Calculated properties

LuAuTe2 (space group R-3m, no. 166); DFT (r2SCAN); volume: 36 Å³/atom
K2Al2Se3S (space group P1, no. 1); DFT (r2SCAN) (remark: doubtful: two programs disagree under PBEsol); hole mass (harmonic mean over directions): 1.997 m_e
pyrite-type SnO2 (space group Pa-3); PET-OMAD-S (machine-learned potential); shear modulus (Hill average): 101.2 GPa; Young's modulus (Hill average): 260.3 GPa; elastic constant C11: 324.7 GPa; elastic constant C12: 141.9 GPa; elastic constant C44: 108.3 GPa; Poisson's ratio (Hill average): 0.286 [lab value: SnO2 (P42/mnm): shear modulus 101 GPa (single crystal, Voigt-Reuss-Hill average of ultrasonic elastic constants), Young's modulus 236 GPa (298 K); SnO2 (rutile, P42/mnm): Poisson's ratio 0.294 (298 K, Hill average from single-crystal constants, ultrasonic pulse)]
CrN (space group P-62m); DFT (PBEsol); volume: 9 Å³/atom [lab value: CrN (Fm-3m): volume 8.92 Å³/atom (diffraction)]
Al3NP2 (space group P3m1, no. 156); DFT (PBEsol); shear modulus (Hill average): 47.13 GPa; Young's modulus (Hill average): 122.6 GPa; elastic constant C11: 161.2 GPa; elastic constant C12: 68.50 GPa; elastic constant C13: 59.50 GPa; elastic constant C33: 232.1 GPa
V2MoMn (space group P4/mmm, no. 123); hybrid DFT (HSE06); volume: 13 Å³/atom
TaNbNi (space group Cmmm, no. 65); DFT (PBEsol); formation energy: -0.1 eV/atom
SnGe7Si4 (space group P1); DFT (PBEsol); volume: 23 Å³/atom